Calculated properties

At the PBE level, V<sub>2</sub>O<sub>5</sub> [I4/mmm] shows a volume of 16 Å³ per atom. As measured, V2O5 (Pmmn) has a volume of 12.80 Å³/atom (292 K, diffraction).
According to rVV10, AlB<sub>2</sub>N<sub>3</sub> [Fmm2] (at 1 GPa) has a volume of 10 Å³ per atom.
At the PBE level, ordered CuS<sub>0.8</sub>Te<sub>0.2</sub> [Cm] shows a volume of 19 Å³ per atom.
At the LDA level, Al<sub>3</sub>Ga<sub>4</sub>As<sub>7</sub> [R3m] shows a volume of 22 Å³ per atom.
According to WC, half-Heusler TaFeSb [F-43m] has a volume of 17 Å³ per atom.
At the CHGNet 0.3.0 (machine-learned potential) level, CoNi<sub>3</sub>Al<sub>4</sub> [R-3m] shows a volume of 12 Å³ per atom.
According to r2SCAN+rVV10, NbReS4 [P-6m2] has a volume of 19 Å³ per atom.
At the PBE level, Au [I4/mmm] shows a volume of 18 Å³ per atom. In the lab, Au (Fm-3m) shows a volume of 16.88 Å³/atom (293 K, diffraction).
At the LDA level, CuGaZn [Pmmm] shows a volume of 15 Å³ per atom.
According to PET-MAD-S 1.6 (machine-learned potential), InN [F-43m] (-0.8% biaxial strain in the (001) plane) has a volume of 16 Å³ per atom. As measured, unstrained InN (P63mc) has a volume of 15.39 Å³/atom (diffraction).
According to r²SCAN, SnSSe [C2] has a volume of 25 Å³ per atom.
At the PBEsol level, Sn<sub>2</sub>CSe<sub>6</sub> [C222] (at 4.5 GPa) shows a volume of 29 Å³ per atom.
According to PBE+D4, ordered Cd<sub>0.5</sub>Mg<sub>0.5</sub>S [R3m] has a volume of 24 Å³ per atom.
According to CHGNet 0.3.0 (machine-learned potential), Ti3VO8 [Immm] (-0.5% uniaxial strain along [010]) has a volume of 11 Å³ per atom.
At the SevenNet-l3i5+D3(BJ) (machine-learned potential) level, Sr<sub>2</sub>HfPbO<sub>6</sub> [P4/mmm] shows a volume of 15 Å³ per atom.
At the SevenNet-0+D3(BJ) (machine-learned potential) level, MgSiNSb [P3m1] (uniaxial [0001] strain of +2%) (remark: doubtful: it relaxed to a cell whose proportions differ from the given one's by over 8%) shows a volume of 19 Å³ per atom.